First-principles data

We ran BLYP on Ru4PbSi3 (space group R3) and found that its cell volume per atom is 16 Å³/atom.

When Cd2TiSnO6 (space group R3) (+1% biaxial strain in the (0001) plane) is calculated with PET-OMAD-S (machine-learned potential), the cell volume per atom is 13 Å³/atom.

We ran r2SCAN+D4 on CsCl-type LiAg (space group Pm-3m) (-2% uniaxial strain along [110]) and found that its cell volume per atom is 15 Å³/atom. In the lab, unstrained LiAg (Pm-3m) shows a volume of 15.90 Å³/atom (diffraction).

We ran DFT-PBEsol on NiCu3 (space group Cmmm) and found that its cell volume per atom is 11 Å³/atom.

When PtNiSi2 (space group Pmc21) (-1% uniaxial strain along [010]) is calculated with MACE-MPA-0 (machine-learned potential), the cell volume per atom is 14 Å³/atom.

We ran DFT-PBEsol on ordered ZnSe0.5Te0.5 (space group P3m1) and found that its cell volume per atom is 25 Å³/atom.

When PdHgPb4 (space group I422) is calculated with PET-OMat-S (machine-learned potential), the cell volume per atom is 27 Å³/atom.

When MgCoTi2O6 (space group R3) (+2.4% uniaxial strain along [1-100]) is calculated with DFT-PBE, the cell volume per atom is 11 Å³/atom.